Simulation summary

- triclinic sodium nickel oxide (Na₃NiO₃) (P1̄): DFT (r2SCAN) formation enthalpy -1.38 eV per atom
- tetragonal Bi₂O₂Se (bismuth oxyselenide) (I4/mmm): r2SCAN+rVV10 formation enthalpy -1.11 eV per atom; vs experiment: formation enthalpy -437.7 kJ/mol (298 K, temperature dependence of measured decomposition pressure)